Computed values

## willemite-II Si₃N₄ (I4̄3d, #220), C_N center, 6.25% C
PBE results
calculated largest gap near E_F: 2.390 eV
calculated energy gap between occupied and unoccupied states: 0.878 eV
measured: undoped Si3N4 (amorphous): band gap = 5.0 eV (stoichiometric)

## CuAu-ordered AlInAs₂ (P4̄m2, #115), V_Al[0] center, 32-atom cell
PBEsol results
calculated largest gap near E_F: 0.552 eV
calculated energy gap between occupied and unoccupied states: 0.000 eV

## TiSiO₄ (I4̄, #82), Ag_Si center, 1 in 4
vdW-DF-cx results
calculated largest gap near E_F: 2.665 eV
calculated energy gap between occupied and unoccupied states: 0.018 eV

## Ge2HfN4 (Cc), O substituting for N (site 4 of 4), 1 in 16
revPBE results
remark: doubtful
calculated largest gap near E_F: 0.938 eV

## Zn₅S₄Se (Cm, #8), V_S[0] center (site 4 of 4), 30-atom cell
PBE results
calculated largest gap near E_F: 1.502 eV
calculated energy gap between occupied and unoccupied states: 1.502 eV

## GaB₄P₅ (Cm, #8), Te_P center (site 3 of 5), 1 in 15
GFN1-xTB (tight binding) results
calculated largest gap near E_F: 0.653 eV
calculated energy gap between occupied and unoccupied states: 0.000 eV

## CuAu-ordered AlGaAs₂
r2SCAN results
calculated largest gap near E_F: 1.315 eV
calculated energy gap between occupied and unoccupied states: 1.315 eV

## MgZnO2 (R-3m), neutral Zn vacancy, 28-atom cell
HSEsol results
calculated largest gap near E_F: 4.123 eV
calculated energy gap between occupied and unoccupied states: 0.000 eV
net spin magnetization integrated over the cell: 1.997 μB
largest local spin magnetic moment μ_spin: 0.195 μB
measured: Mg0.5Zn0.5O (alloy): band gap = 4.5 eV (film)

## Y₄As₃F₃ (P2/m, #10), O_F center (2-fold site), 16.7% O
r2SCAN results
calculated largest gap near E_F: 0.335 eV
calculated energy gap between occupied and unoccupied states: 0.000 eV

## Ga₂InScO₆ (P3̄m1, #164)
HSE06 results
calculated largest gap near E_F: 3.583 eV
calculated energy gap between occupied and unoccupied states: 3.583 eV

## Be8SbTe7 (Fmm2), close pair
PBE+D3(BJ) results
calculated largest gap near E_F: 0.831 eV
calculated energy gap between occupied and unoccupied states: 0.244 eV

## SiS2-type BeI₂
r2SCAN+D3(BJ) results
calculated largest gap near E_F: 4.209 eV
calculated energy gap between occupied and unoccupied states: 4.209 eV

## K4ZnAs2 (R-3m)
PW91 results
calculated largest gap near E_F: 0.870 eV
calculated energy gap between occupied and unoccupied states: 0.870 eV

## ilmenite-type LiAsO₃, Bi_As center, 1 in 8
HSE06@PBE results
calculated largest gap near E_F: 4.378 eV
calculated energy gap between occupied and unoccupied states: 4.378 eV

## GeSb2S2Te2 (R3m), Pb substituting for Sb (next to 3 S and 3 Te), 1 in 8
LDA results
calculated largest gap near E_F: 0.261 eV
calculated energy gap between occupied and unoccupied states: 0.000 eV

## 2H-MoS₂, V_S[0] center, under +1.5% of biaxial strain in the (0001) plane, 24-atom cell
HSE06@PBE results
calculated largest gap near E_F: 0.625 eV
calculated energy gap between occupied and unoccupied states: 0.625 eV

## InCu₂ScO₄ (P3̄m1, #164), In_Sc[0] center, 32-atom cell
PBE results
calculated largest gap near E_F: 0.837 eV
calculated energy gap between occupied and unoccupied states: 0.837 eV

## Pb₂BrI₃ (P3m1, #156), V_Br[0] center, 24-atom cell
HSE06@PBE results
calculated largest gap near E_F: 1.806 eV
calculated energy gap between occupied and unoccupied states: 0.599 eV
net spin magnetization integrated over the cell: 1 μB
largest local spin magnetic moment μ_spin: 0.075 μB

## ScGeBiTe4 (R3m), Sb substituting for Sc, 1 in 4
vdW-DF-cx results
calculated largest gap near E_F: 0.789 eV
calculated energy gap between occupied and unoccupied states: 0.789 eV

## GaLaO₃ (Imma, #74), V_La[0] center, 30-atom cell
optB88-vdW results
calculated largest gap near E_F: 3.539 eV
calculated energy gap between occupied and unoccupied states: 0.000 eV
measured: undoped GaLaO3 (orthorhombic perovskite, Pnma): band gap = 4.4 eV

## ZnCdTe₂ (R3m, #160), Cd_Te[0] center (next to 1 Cd and 3 Zn), 28-atom cell
PBEsol+D3(BJ) results
calculated largest gap near E_F: 1.044 eV
calculated energy gap between occupied and unoccupied states: 0.000 eV

## rutile GeO₂, V_O[0] center, 24-atom cell
PBE results
calculated largest gap near E_F: 1.125 eV
calculated energy gap between occupied and unoccupied states: 1.125 eV
measured: undoped GeO2 (rutile, P42/mnm): band gap = 4.68 eV (10 K, optical absorption)

## Al5P4As (R3m), S substituting for P (site 1 of 4), 1 in 12
HSEsol results
calculated largest gap near E_F: 1.786 eV
calculated energy gap between occupied and unoccupied states: 0.000 eV

## RbLaAu4O8 (I-4), neutral O vacancy (site 2 of 2), 28-atom cell
HSE06@PBE results
calculated largest gap near E_F: 2.229 eV
calculated energy gap between occupied and unoccupied states: 2.229 eV

## SnHg₄GeSe₈ (C2, #5), V_Hg[0] center (site 3 of 3), 28-atom cell
HSE06@PBE results
calculated largest gap near E_F: 1.117 eV
calculated energy gap between occupied and unoccupied states: 1.117 eV

## Y3ScO6 (P3m1), Cl substituting for O (next to 4 Y), 1 in 18
HSEsol results
calculated largest gap near E_F: 4.213 eV
calculated energy gap between occupied and unoccupied states: 0.261 eV
net spin magnetization integrated over the cell: 1 μB
largest local spin magnetic moment μ_spin: 0.145 μB

## low quartz (SiO₂)
r2SCAN results
calculated largest gap near E_F: 6.670 eV
calculated energy gap between occupied and unoccupied states: 6.670 eV
measured: band gap = 9.0 eV (quartz, approximate)

## Ga₂CuAgO₄ (P6̄m2, #187)
PBE results
calculated largest gap near E_F: 0.212 eV
calculated energy gap between occupied and unoccupied states: 0.212 eV

## Mg2Cd2Se3Te (P3m1), neutral Se vacancy (next to 4 Mg), 32-atom cell
r2SCAN+D4 results
calculated largest gap near E_F: 0.973 eV
calculated energy gap between occupied and unoccupied states: 0.973 eV

## CsK3Cl4 (Pm-3m)
PBE results
calculated largest gap near E_F: 4.622 eV
calculated energy gap between occupied and unoccupied states: 4.622 eV

## ZnN₂O₆ (Pa3̄, #205), Mg_Zn center, 1 in 4
revPBE results
calculated largest gap near E_F: 3.422 eV
calculated energy gap between occupied and unoccupied states: 3.422 eV

## ZrO₂ (Pca2₁, #29)
PBEsol results
calculated largest gap near E_F: 3.848 eV
calculated energy gap between occupied and unoccupied states: 3.848 eV
measured: ZrO2 (phase not stated): band gap = 5.83 eV